DFT results

## NbTi5C6 [P-3m1], +1.5% uniaxial strain along [0001]
r2SCAN+SOC results
density of states within about 0.4 eV of the Fermi energy: 0.205 states/eV per atom
strain-induced change in total energy: 3.488 meV per atom
uniaxial normal stress (compression negative): 7.119 GPa

## KIn3As2Te2 [P-4m2]
TASK results
remark: doubtful
directional harmonic mean hole mass ⟨1/mh*⟩⁻¹: 1.177 m_e

## orthorhombic Al3AsSb2 [Pmm2, orthorhombic]
PBEsol results
lowest zone-center optical phonon frequency (negative if imaginary): 49.53 cm-1

## tetragonal barium indium nitride BaInN [P4/nmm, tetragonal]
r2SCAN results
density of states within about 0.4 eV of the Fermi energy: 0.212 states/eV per atom
highest Γ-point phonon frequency of the simulation cell: 574.0 cm-1

## Lu2NiZnSi2 [Pmm2]
PET-OMat-S (machine-learned potential) results
formation energy per atom: -0.69 eV atom⁻¹

## Ti2HfSb [P4/mmm], on the lattice of Ti2NbSb
r2SCAN results
density of states within about 0.2 eV of the Fermi energy: 1.019 states/eV per atom
⟨vF⟩: 2.585 10⁵ m/s
isotropically averaged Drude plasma energy: 3.347 eV
free-carrier plasma energy in the ab plane: 3.228 eV
c-axis Drude plasma frequency: 3.573 eV
direction-averaged ρλ: 12.90 10⁻¹⁶ Ω m²

## rhombohedral tungsten gallium carbide W2GaC [R3m, rhombohedral], +2.4% biaxial strain in the (0001) plane, other dimensions held
r2SCAN results
density of states within about 0.2 eV of the Fermi energy: 0.587 states/eV per atom
⟨vF⟩: 5.036 10⁵ m/s
strain-induced change in total energy: 19.25 meV per atom
mean in-plane stress (negative in compression): 9.349 GPa

## cubic potassium tantalate
HISS+SOC results
calculated minimum direct energy gap: 4.775 eV
measured: smallest direct gap 4.15 eV (295 K, spectroscopic ellipsometry)